Calculated properties

Calculations on Ba2B10O17 [P-1] with SCAN yield a volume of 10.6 Å³ per atom. When it is measured, the volume is 10.64 Å³/atom (296 K, diffraction).